SrZnTaO4 in I4mm, keeping the SrZnRuO4 lattice by r2SCAN => density of states within about 0.2 eV of the Fermi level 0.297 states/eV per atom
Hf3SiO8 in P-4m2 by HSE06@PBE => calculated band gap 3.47 eV
Sc2O2Se in I4/mmm by MACE-MPA-0 (machine-learned potential) => shear modulus (Hill average) 30.00 GPa, Young's modulus (Hill average) 80.54 GPa, elastic constant C11 213.3 GPa, elastic constant C12 47.03 GPa, elastic constant C13 29.46 GPa, elastic constant C33 144.8 GPa
Ni, spin polarisation off by PBE => volume 10.8 Å³ per atom [expt.: Ni (Fm-3m): volume = 10.94 Å³/atom (diffraction)]
CuAu-I ordered InGaAs2 by PBE0 => calculated band gap 1.31 eV [expt.: Ga0.5In0.5As (alloy): band gap = 0.8 eV (polycrystal, 100 K, direct, n = 5e16 to 2.5e18 cm-3, photoconductivity)]
TiSi in Cmmm, uniaxially strained by +1.6% along [001], zero transverse strain by PBEsol => density of states within about 0.2 eV of the Fermi level 0.570 states/eV per atom, energy relative to the unstrained cell 2.580 meV/atom, uniaxial stress, positive in tension 4.001 GPa
SbInP2 in Cm by PBEsol => formation energy 0.10 eV per atom
FeSi-type RuGe by PBE (remark: doubtful: the gap is so narrow that the bands may be crossed or inverted) => calculated band gap 0.13 eV [expt.: band gap = 0.15 eV (B20 cubic, ceramic, electrical resistivity)]
T1-phase NaNbO3 in Cmcm, (001) in-plane biaxial strain of -4.5% by PBEsol => mean electron effective mass 0.43 electron masses
NiPtCuAl in F-43m by MACE-MPA-0 (machine-learned potential) => volume 13.1 Å³ per atom
SrLa2P2Cl2 in Cc, -1% biaxial strain in the (001) plane by PBEsol => calculated band gap 1.04 eV
cubic K3Bi by r2SCAN => bulk modulus 14 GPa
NiMn2SnO6 in R3, (0001) in-plane biaxial strain of +1.5% by HSE03 => net magnetic moment 0.60 μB per atom
ScGaSe2Te in R3m by PBE+D3(BJ) (remark: without LO-TO splitting) => highest zone-center phonon frequency 268 cm⁻¹
ScInSiGeO7 in P1, (001) in-plane biaxial strain of +1.2% by SevenNet-0 (machine-learned potential) => volume 12.8 Å³ per atom
GeSi5 in P3m1, (0001) in-plane biaxial strain of +1% by rSCAN => calculated band gap 0.54 eV
Ga2AlAs3 in Imm2 by revPBE => mean electron effective mass 0.07 electron masses
Ru3Co2Al5 in C2/m by PBEsol => density of states within about 0.2 eV of the Fermi level 0.636 states/eV per atom
GaAl3N4 in Pm by GW (G0W0 from PBE) => calculated smallest direct gap 5.031 eV [expt.: Al0.75Ga0.25N (alloy, wurtzite, P63mc): band gap = 5.25 eV (film, 300 K, deep-UV photoluminescence)]
Sn2SSe in Cm by HSE06 => calculated band gap 1.01 eV
FeNbS4 in P-6m2 by r2SCAN+rVV10 => net magnetic moment 0.26 μB per atom
rock-salt NdSe in Fm-3m by LDA => density of states within about 0.2 eV of the Fermi level 2.525 states/eV per atom, mean Fermi velocity 0.884 10⁵ m/s, spin polarisation near the Fermi level 92.02 %, largest spin moment on one atom 3.835 μB [expt.: ordered moment = 1.57 μB (cubic, for Nd, 4.2 K)]
MnFe2CoB2 in Cm, +1.6% biaxial strain in the (001) plane, other dimensions held by PBE => mean distance to the nearest neighbour 2.149 Å, shortest distance from B to its first shell of neighbours 2.109 Å, longest distance from B to its first shell of neighbours 2.179 Å
K2PtH4 in I4/mmm, -1.6% [100] uniaxial strain by PBEsol => energy relative to the unstrained cell 0.369 meV/atom, uniaxial stress, positive in tension -0.330 GPa
Ti2NbN3 in P-3m1, (0001) in-plane biaxial strain of -1.2% by LDA => density of states within about 0.2 eV of the Fermi level 0.450 states/eV per atom
half-Heusler MgCuSn by PET-OMat-S (machine-learned potential) => bulk modulus 69 GPa
NaCl-type ErSb by WC => largest spin moment on one atom 2.564 μB [expt.: ordered moment = 7 μB (for Er)]
cuprite (Cu2O) by AM05 => volume 12.7 Å³ per atom [expt.: volume = 12.96 Å³/atom (diffraction)]
Hg4Sb in R-3m, at 3 GPa by PBEsol => change in volume -5.284 %
BaFe2S4 in I4/m, -1% [001] uniaxial strain by MACE-MPA-0 (machine-learned potential) => volume 20.6 Å³ per atom
SnCdO2 in Aem2, keeping the SnGeO2 lattice by rev-vdW-DF2 => hole mass (harmonic mean over directions) 0.935 m_e
TaVSe5 in I4mm by HSE06 => largest spin moment on one atom 1.556 μB